Simulation summary

compound  space group  case  functional  atomic volume [Å³ per atom]  observed
Rb2CuSbCl6  P-3m1  -  PET-OMat-S (machine-learned potential)  29.5  -
RuMo2Si6  P-3m1  -  PBEsol  15.2  -
Mg2C2O3Se3  C2  -  SevenNet-l3i5 (machine-learned potential)  20.4  -
ordered ZnSn0.5Ge0.5O3  R3  (0001)-plane biaxial strain: -1.5%  SevenNet-l3i5 (machine-learned potential)  10.7  -
HoVB3C  Pbam  -  PBE  9.6  -
MoSSe  P-6m2  (0001)-plane biaxial strain: -1.6%  MACE-MPA-0+D3(BJ) (machine-learned potential)  18.5  -
PdAuSn4Sb4  C222  +1.2% uniaxial strain along [010]  PBEsol  24.8  -
cubic SRO  Pm-3m  2.5 GPa  PBEsol  11.8  SrRuO3 (Pnma) at ambient pressure: volume 12.08 Å³/atom (diffraction)
In6AlP5As2  R3m  (0001)-plane biaxial strain: +1.5%  PBEsol  25.9  -
α-Zr  P63/mmc  -  PBEsol  22.4  volume 23.28 Å³/atom (diffraction)
HfSTe  P3m1  -  PBE+D3(BJ)  25.1  -
LaIr3Si2  P6/mmm  -  PBEsol  16.5  -
ScInAlN3  P3m1  (0001)-plane biaxial strain: -1%  PBEsol  10.5  -
CaZnO2  P3m1  (0001)-plane biaxial strain: -1%  rigid-ion Morse (force field)  11.1  -
As2SeTe2  R-3m  -  PET-OMat-S+D3(BJ) (machine-learned potential)  25.7  -
Nb3Ir  Pm-3n  -  MACE-MPA-0 (machine-learned potential)  17.4  volume 16.89 Å³/atom (diffraction)